Calculated properties

Formula & Space group & System & expt. & Functional & Remark & Result \\
\hline
CsAgI2 & No. 129 & - & - & LDA+SOC & doubtful: it includes the strain energy of another functional's geometry & formation energy -1.09 eV atom⁻¹ \\
Na2MgH4 & No. 139 & - & - & PBEsol & - & formation energy -0.21 eV atom⁻¹ \\
Pb3Sn3S2Se4 & No. 164 & - & - & PET-OMAD-S (machine-learned potential) & - & bulk elastic modulus 52 GPa \\
ordered Sn0.5Ge2.5Pb2 & No. 160 & - & - & PET-MAD-S 1.6 (machine-learned potential) & - & lowest zone-center optical phonon frequency (negative if imaginary) 22.38 1/cm \\
Co2N & No. 58 & - & - & r2SCAN & without LO-TO splitting & highest Γ-point phonon frequency 614 1/cm \\
SrAuZnSi2 & No. 119 & - & - & HSE06 & - & elastic stiffness c33 166.6 GPa; elastic stiffness c44 64.49 GPa; Hill-averaged Poisson ratio 0.227; polycrystalline longitudinal elastic wave velocity vl 4.712 km/s; shear sound speed (polycrystalline) 2.799 km/s; θD^el 343.6 K \\
ZrZnCu4 & No. 216 & - & - & r2SCAN+rVV10 & - & volume 13.4 A^3/atom \\
Cu2HfP2 & No. 164 & - & - & HSE12s & - & volume 15.5 A^3/atom \\
chalcopyrite AgAlSe2 & - & - & band gap = 2.7 eV (powder, diffuse reflectance) & evGW@r2SCAN & - & calculated band gap 2.75 eV \\
RuCu7 & No. 123 & - & - & r2SCAN & - & ρ_calc 9.597 g/cc; mean NN distance 2.532 Å; lattice constant a 3.629 Å; unit-cell parameter c 7.172 Å; mean distance between the ruthenium site and the 12 closest atoms 2.576 Å \\
AlBN2 & No. 115 & (110)-plane biaxial strain: -0.75% & - & r2SCAN & without LO-TO splitting & highest Γ-point phonon frequency 959 1/cm \\
ordered Sc2Se1.5Te1.5 & No. 8 & - & - & rVV10 & - & volume 27.3 A^3/atom \\
Ti3Rh2Pt & No. 123 & - & - & rev-vdW-DF2 & - & calculated band gap 0.00 eV \\
LuInOSe2 & No. 129 & - & - & HSE06 & - & formation energy -1.85 eV atom⁻¹ \\
ordered Cd0.25Hg0.25Zn0.5Te & No. 111 & - & - & PBE0 & - & volume 32.0 A^3/atom \\
Rb3Na2I5 & Immm & - & - & mBEEF & - & volume 43.0 A^3/atom \\
ordered Mo0.5W0.5N2 & No. 25 & - & - & HSE06 & - & calculated band gap 1.44 eV \\
CuGa3As2Te2 & No. 115 & - & - & rSCAN & - & calculated smallest valence-to-conduction band gap at the same k-point 0.310 eV \\
CrGe2 & No. 139 & - & - & r2SCAN & without LO-TO splitting & highest Γ-point phonon frequency 287 1/cm \\
Ti6N & No. 162 & (0001)-plane biaxial strain: +0.5% & - & HSE06 & - & D(E) averaged from about 0.2 eV below to about 0.2 eV above EF 0.440 states/eV per atom; strain energy 0.776 meV atom⁻¹; mean in-plane normal stress in the tension-positive convention 1.612 GPa \\
MgCd5Se4Te2 & No. 157 & - & - & PET-OMat-S+D3(BJ) (machine-learned potential) & - & elastic stiffness c44 10.81 GPa; Hill-averaged Poisson ratio 0.371; polycrystalline longitudinal elastic wave velocity vl 3.444 km/s; shear sound speed (polycrystalline) 1.557 km/s; θD^el 168.1 K \\
TiMnRhPb & No. 216 & - & - & HSE06 & - & bulk elastic modulus 186 GPa \\
W4TiC5 & No. 187 & - & - & rVV10 & - & total magnetic moment per atom 0.06 μB per atom \\
LaCuP2 & I-4m2 & - & - & PBEsol & without LO-TO splitting & highest Γ-point phonon frequency 427 1/cm \\